DFT results

Formula	Space group	System	Method	Remark	Result	lab value
Bi2OTe2	C2/m, no. 12	-	HSE06+D3(BJ)	-	incompressibility 35 GPa	-
Al3VO4Cl4	Fmm2	on the lattice of Sc3VO4Cl4	rev-vdW-DF2+U	-	magnetic moment per atom 0.17 μ_B/atom	-
VB2	R-3m, no. 166	ε = +1.6% along [0001], all other strain components zero	DFT (PBEsol)	without LO-TO splitting	highest-frequency Γ mode without LO–TO splitting 1003 cm^-1	-
VIr3	P63/mmc, no. 194	-	r²SCAN+SOC	-	atomic volume 13.8 Å^3/atom	VIr3 (Pm-3m): volume = 13.85 Å³/atom (diffraction)
AlB2-type MnB2	P6/mmm, no. 191	under +2.25% shear between [0001] and [11-20]	DFT (r2SCAN)	-	magnetic moment per atom 0.00 μ_B/atom	unstrained MnB2 (AlB2 type, P6/mmm): saturation moment per atom = 0.0833 μB (bulk magnetic measurements)
Hf2GaN	R3m, no. 160	external pressure of 10 GPa	HISS+SOC	-	theoretical VBM–CBM gap 0.00 eV	-
GaAl3P2Sb2	P-4m2, no. 115	-	DFT (r2SCAN)	doubtful	mean clamped-ion dielectric constant 9.709; direction-averaged n(0) 3.116	-
CsLaMo2O8	P-3m1, no. 164	-	BEEF-vdW	-	atomic volume 24.2 Å^3/atom	-
AlB4P4Sb	I-4	-	PET-OMAD-S (machine-learned potential)	-	atomic volume 14.2 Å^3/atom	-
MgZnK2F6	Fm-3m, no. 225	-	vdW-DF3-opt1	-	lowest zone-centre optic mode frequency (negative when imaginary) 61.67 cm^-1	-
Sr2CdAsSb	Cmc21, no. 36	-	DFT (PBEsol)	-	orientationally averaged effective hole mass (harmonic average) 0.254 mₑ; Voigt–Reuss–Hill shear modulus 23.61 GPa; E_VRH 59.23 GPa; Poisson's ratio (Voigt–Reuss–Hill average) 0.255; polycrystalline longitudinal sound velocity 3.674 km/s	-
Ni9CuAg2	C2/m, no. 12	-	DFT (r2SCAN)	-	mean Cu–neighbor distance (12 nearest neighbors) 2.604 angstrom; mean Ag–neighbor distance (12 nearest neighbors) 2.614 angstrom	-
Ga4AlP2As3	R3m	-	DFT (PBEsol)	-	elastic constant C13 36.61 GPa; elastic constant C33 153.9 GPa; elastic constant C44 40.24 GPa; Poisson's ratio (Voigt–Reuss–Hill average) 0.249; empirical-model Hv 6.901 GPa; polycrystalline longitudinal sound velocity 5.487 km/s	-
SrO2	C2/c, no. 15	biaxial ε∥ = -2.25%, (001) plane	DFT (r2SCAN)	-	cell parameter a 7.091 angstrom; cell parameter along the b axis 3.736 angstrom; c 7.550 angstrom; D_calc 4.507 g/cm³; mean distance to the closest neighbouring atom 1.835 angstrom; minimum first-shell coordination distance d_min of O 1.497 angstrom	unstrained SrO2 (tetragonal, I4/mmm): density = 4.78 g/cm³ (298 K)
TaRuCoMg	F-43m, no. 216	-	DFT (r2SCAN)	-	heat of formation -0.24 eV per atom	-
In3SbSe2	I4/mmm	-	DFT (LDA)	doubtful: it includes the strain energy of another functional's geometry	heat of formation -0.33 eV per atom	-
Ir2ZnGe	Fm-3m, no. 225	-	DFT (PBEsol)	-	elastic-constant Debye temperature TD 249.0 K	-
Sc2TaNbO8	P-1, no. 2	-	DFT (r2SCAN)	-	heat of formation -3.39 eV per atom	-
MoRh2Al	P4/mmm, no. 123	-	DFT (LDA)	-	DOS near EF (about ±0.2 eV) 0.376 states/eV per atom; mean Fermi speed 5.380 10⁵ m/s	-
Pd5Au	P4/mmm	-	DFT (r2SCAN)	without LO-TO splitting	highest-frequency Γ mode without LO–TO splitting 210 cm^-1	-
Sr6S5Se	C2/m, no. 12	(001) biaxial strain, ε∥ = +2.25%, ε⊥ = 0	MACE-MPA-0 (machine-learned potential)	-	energy relative to the unstrained structure 9.388 meV/atom; average in-plane stress (tensile positive) 2.249 GPa	-
Y2GaAl	P4/mmm, no. 123	-	HSE12s	-	incompressibility 65 GPa	-
CsTiO6I	P312	-3% biaxial strain in the (0001) plane, other dimensions held	MACE-MPA-0+D3(BJ) (machine-learned potential)	-	energy relative to the unstrained structure 20.25 meV/atom; average in-plane stress (tensile positive) -6.508 GPa	-
Zr4V2CN5	P3m1, no. 156	-	SCAN	-	theoretical VBM–CBM gap 0.00 eV	-